First-principles data

monoclinic lutetium niobium oxide LuNbO4 (space group P2/c) | AM05 | mean atomic volume: 11.7 Å³/atom
Gd2CuO4 (space group I4/mmm), -1% uniaxial strain along [001] | PBE | mean atomic volume: 13.0 Å³/atom [experiment: unstrained Gd2CuO4 (I4/mmm): volume = 12.75 Å³/atom (diffraction)]
tetragonal intermetallic TaMo2 (space group I4/mmm) | PET-OMAD-S (machine-learned potential) | mean atomic volume: 16.0 Å³/atom
orthorhombic Si2GeO6 (space group C222), -0.8% (001) biaxial strain | PET-OMAD-S (machine-learned potential) | mean atomic volume: 14.6 Å³/atom
orthorhombic potassium vanadium fluoride K3VF8 (space group Cmcm) | PBE+U | mean atomic volume: 20.1 Å³/atom
rhombohedral ordered Zn0.5Hg0.5S0.5Se0.5 (space group R3m), -2% [11-20] uniaxial strain | Stillinger-Weber (force field) | mean atomic volume: 23.8 Å³/atom
LiBeAs (space group P63/mmc) | PBE | mean atomic volume: 15.7 Å³/atom [experiment: LiBeAs (P4/nmm): volume = 14.57 Å³/atom (diffraction)]
tetragonal cobalt zirconium silicide Co2ZrSi2 (space group I4/mmm) | PBEsol | mean atomic volume: 13.2 Å³/atom
ScFe4Ag2In2 (space group P63/mmc) | PBE | mean atomic volume: 17.5 Å³/atom
Pb3SeTe2 (space group P-3m1) | PBE | mean atomic volume: 33.5 Å³/atom
tetragonal titanium niobium carbide TiNbC2 (space group P4/mmm), at 3 GPa | revPBE | mean atomic volume: 10.7 Å³/atom
monoclinic ordered Sc0.5In0.5N (space group C2/m) | PET-MAD-S 1.6 (machine-learned potential) | mean atomic volume: 11.9 Å³/atom
CsCl-type CaCd | PET-OMat-S (machine-learned potential) | mean atomic volume: 28.6 Å³/atom
trigonal lead tin titanium oxide Pb2SnTi3O9 (space group P-3m1) | SevenNet-0 (machine-learned potential) | mean atomic volume: 12.5 Å³/atom
orthorhombic tungsten molybdenum rhenium sulfide W2MoReS8 (space group Pmm2) | PBE+D3(BJ) | mean atomic volume: 17.3 Å³/atom
hexagonal cesium niobium aluminum carbide Cs3NbAl2C3 (space group P-62m) | SevenNet-l3i5 (machine-learned potential) | mean atomic volume: 22.5 Å³/atom
monoclinic Ti2V2CN (space group C2/m), +1% (001) biaxial strain | PET-OMAD-S (machine-learned potential) | mean atomic volume: 11.6 Å³/atom
trigonal intermetallic Ru7Rh3 (space group P3m1), +3% (10-10) biaxial strain | PET-MAD-S 1.6 (machine-learned potential) | mean atomic volume: 14.1 Å³/atom
Sn2SSe2Te (space group P3m1) | PBE+D3(BJ) | mean atomic volume: 25.9 Å³/atom
orthorhombic ordered In0.5Ga0.5As0.5Sb0.5 (space group Pmm2) | r2SCAN | mean atomic volume: 28.7 Å³/atom
orthorhombic lead hafnium fluoride Pb3HfF10 (space group Pmmm) | SevenNet-0 (machine-learned potential) | mean atomic volume: 14.4 Å³/atom
rock-salt RbCl, at 4.5 GPa | PBE | mean atomic volume: 31.1 Å³/atom [experiment: RbCl (Fm-3m) at ambient pressure: volume = 35.60 Å³/atom (diffraction)]
cubic indium zinc arsenide InZnAs (space group F-43m) | PBE+D3(BJ) | mean atomic volume: 23.5 Å³/atom
cubic nickel zirconium fluoride NiZrF6 (space group Fm-3m) | MACE-MPA-0 (machine-learned potential) | mean atomic volume: 16.6 Å³/atom